Simulation summary

DFT (PBE) predicts that CdTe5Zn4 (I-4m2) (+0.5% biaxial strain in the (001) plane) has a strain energy per atom of 0.202 meV/atom and an avg. in-plane stress (+ = tension) of 0.273 GPa.

WC predicts that Sn3Si (P-4m2) has a V/N of 30.9 Å3/atom.

optB88-vdW predicts that LiNaTe2 (P63/mmc) (remark: doubtful: the gap is so narrow that the bands may be crossed or inverted) has a computed Eg of 0.11 eV.

DFT (PBE) predicts that FeGe4Mn3 (R3) (at 4 GPa) has a ΔV/V0 of -2.494 %.

r2SCAN meta-GGA gives Al8BaZr (C2/m) a V/N of 20.7 Å3/atom.

DFT (PBEsol) predicts that Hf2N4Zr (R3m) has an E_form of -1.67 eV atom⁻¹.

DFT (PBE) gives Co2I2OSe (P4mm) an E_form of -0.28 eV atom⁻¹.

PBE0 predicts that AlO8ScTa2 (P2) has a computed Eg of 5.95 eV.

DFT (PBE) gives AlLiO6Ti2 (P4/mmm) a V/N of 11.1 Å3/atom.

PBE0 gives AlB3In2N6 (P31m) a computed smallest direct gap of 3.932 eV.

r2SCAN+rVV10 gives InSbTe3 (R3m) (remark: doubtful: it includes the strain energy of another functional's geometry) an E_form of -0.25 eV atom⁻¹.

DFT (PBEsol) predicts that SnSb (P6/mmm) (at 1.5 GPa) has a V/N of 26.7 Å3/atom. Experimentally, SnSb (Fm-3m) at ambient pressure has a volume of 28.79 Å³/atom (diffraction).